PbHgS2 in P3m1 by PW91 => mean electron mass 0.20 m_e
cubic Sr2InTaO6 in Fm-3m by mBJ => mean electron mass 1.93 m_e
monoclinic SnMgGe2N4 in Cm, (001) biaxial strain, ε = -1.2% by GGA-PBEsol (remark: doubtful: the k-points may have missed a band edge, or a crossing of bands) => mean electron mass 0.55 m_e
MoSeTe in P63mc by PBE+D3(BJ) => mean electron mass 0.49 m_e
Mg2ZrTiO6 in Fm-3m by AM05 => mean electron mass 0.28 m_e
tetragonal CaNb2O6 in P42/mnm, (001) biaxial strain, ε = -2.4% by GGA-PBEsol => mean electron mass 1.17 m_e
MnI2, 2D sheet, uniaxial strain of +2% parallel to the shortest primitive vector by GGA-PBEsol (remark: doubtful) => mean electron mass 1.00 m_e
rhombohedral AlInO3 in R3c by GGA-PBE => mean electron mass 0.29 m_e
trigonal Ga6AsN5 in P31m, (0001) biaxial strain, ε = +0.8% by GGA-PBE => mean electron mass 0.10 m_e
trigonal AlGaP2 in P3m1 by GLLB-SC => mean electron mass 0.33 m_e
rhombohedral Mg2Zn3O5 in R3m by mBJ => mean electron mass 0.39 m_e
orthorhombic MgZn2Te3 in Imm2, ε_biax = +3% in the (001) plane, all other strains zero by r²SCAN => mean electron mass 0.14 m_e
orthorhombic Ta3NbO10 in Pmm2, +1.5% uniaxial deformation along [001] by r²SCAN => mean electron mass 0.61 m_e
monoclinic MnSe2O6 in P21/c by GGA-PBEsol => mean electron mass 1.69 m_e
trigonal MgZnSSe in P3m1, constrained to the CdZnSSe lattice by r²SCAN => mean electron mass 0.20 m_e
defect chalcopyrite CdGa2S4 in I-4 by WC => mean electron mass 0.21 m_e; vs experiment: electron mass 0.19 m_e (single crystal, in the basal plane, 10 K, analysis of measured exciton spectra)
β-Ge3N4 in P63/m by GGA-PBE => mean electron mass 0.23 m_e
Ga5P4As in R3m by r²SCAN => mean electron mass 0.32 m_e
monoclinic CuAlW2O8 in C2/c by r²SCAN => mean electron mass 1.57 m_e
rhombohedral CdMnTi2O6 in R3 by GGA-PBE => mean electron mass 2.22 m_e
rhombohedral Mg4CdSe5 in R3m by GGA-PBE => mean electron mass 0.17 m_e
tetragonal Cs2PdBr4 in P4/mmm by GGA-PBE => mean electron mass 1.23 m_e
hexagonal ZrSiC2 in P63mc by GGA-PBE => mean electron mass 0.23 m_e
tetragonal K2TeBr6 in P4/mnc by r²SCAN => mean electron mass 0.63 m_e